First-principles data

r2SCAN run on GeNSnY₄ (space group Cmcm) finished: first-neighbor distance r(Y–N) = 2.31 Å, first-neighbor distance r(Y–Ge) = 3.03 Å, first-neighbor distance r(Y–Sn) = 3.06 Å
r2SCAN run on BiInO4 (space group P2/c) finished: Bi 6s orbital occupancy per atom = 1.0, Bi 6s-band center vs. VBM (occupied states) = -8.58 eV, Bi 6p orbital occupancy per atom = 1.1, Bi 6p-band center vs. VBM (occupied states) = -3.73 eV, In 5s orbital occupancy per atom = 0.5, In 5s-band center vs. VBM (occupied states) = -4.63 eV
HSE06 run on Au₄InY (space group Cmmm) finished: theoretical energy gap = 0.00 eV
r2SCAN run on ReB2-type RuB2 (space group P63/mmc) finished: V/N = 8.9 A^3/atom [expt.: RuB2 (Pmmn): volume = 8.97 Å³/atom (diffraction)]
r²SCAN+rVV10 shifted to the HSE06 gap run on FHfSe₂Tl (space group P2₁/m) finished: theoretical absorption onset energy minus bandgap = 0.05 eV, direct-transition absorption onset at α = 10 × 10⁴ cm⁻¹ = 2.42 eV, direct absorption coefficient at 589 nm = 1.4 per μm, ideal solar cell efficiency η (thickness L = 0.5 μm, direct absorption) = 22.0 %
r²SCAN+U run on Co₂MnO₂₄P₆Ti₃ (space group P1) finished: average electron effective mass = 34.00 m_0
r²SCAN+rVV10 shifted to the HSE06 gap run on Mg(SH)I (space group P63mc) finished: n∞ = 2.02, high-frequency relative permittivity = 4.08, n(589 nm) = 2.08, optical anisotropy Δn in the long-wavelength limit = 0.003, double refraction for 589 nm light = 0.005, V-number = 24
r²SCAN+rVV10 run on Bi₃Br₄LaO₄ (space group Amm2) finished: formation energy relative to the convex hull = 4 meV atom⁻¹, cohesive energy = 4.23 eV per atom, theoretical density = 7.56 g cm⁻³, formation energy with SOC = -1.686 eV per atom
r2SCAN run on Au₄CaYZn₂ (space group P4/mmm) finished: first-neighbor distance r(Au–Zn) = 2.93 Å, first-neighbor distance r(Y–Au) = 2.93 Å, first-neighbor distance r(Ca–Au) = 2.94 Å
r²SCAN+rVV10 shifted to the HSE06 gap run on C₁₀H₂₄Mn₂O₁₄ (space group P1̄) finished: n∞ = 1.55, high-frequency relative permittivity = 2.42, n(589 nm) = 1.57, optical anisotropy Δn in the long-wavelength limit = 0.121, double refraction for 589 nm light = 0.128, V-number = 66
r2SCAN run on Ba₄OPd (space group C2/c) finished: Ba 5p orbital occupancy per atom = 5.9, mean energy of the filled barium 5p states measured from the Fermi level = -14.25 eV, Pd 4d orbital occupancy per atom = 9.7, mean energy of the filled palladium 4d states measured from the Fermi level = -2.84 eV, O 2p orbital occupancy per atom = 5.3, mean energy of the filled oxygen 2p states measured from the Fermi level = -3.61 eV
r2SCAN run on B₄Ba₂Ir₅ (space group Fmmm) finished: Drude plasma energy ħΩ_p = 3.15 eV, rms electron group velocity at EF = 3.87 ×10⁵ m/s, resistivity–mean free path product (ρλ) = 22.5 ×10⁻¹⁶ Ω m², ωp,min = 2.89 eV, largest principal value of ωp = 3.44 eV, ρ0λ along the best axis = 20.4 ×10⁻¹⁶ Ω m²
r²SCAN+rVV10 shifted to the HSE06 gap run on Cl₆CsMgRu (space group P312) finished: no(589 nm) = 1.84, refractive index for 589 nm light polarised parallel to the c-axis = 1.79
r2SCAN run on PaFe3B (space group Pm-3m) finished: ε2^inter(3 eV) = 24, ε2^inter(5 eV) = 10
r²SCAN+rVV10 run on C2H4CdN8O2 (space group P-1) finished: Bader partial charge averaged over Cd sites = 1.37 e, Bader partial charge averaged over C sites = 1.08 e, Bader partial charge averaged over O sites = -1.26 e, Bader partial charge averaged over N sites = -0.44 e, Bader partial charge averaged over H sites = 0.64 e
r²SCAN+U+rVV10 run on Cs2WBr4Cl2 (space group C2/m) finished: V/N = 32.3 A^3/atom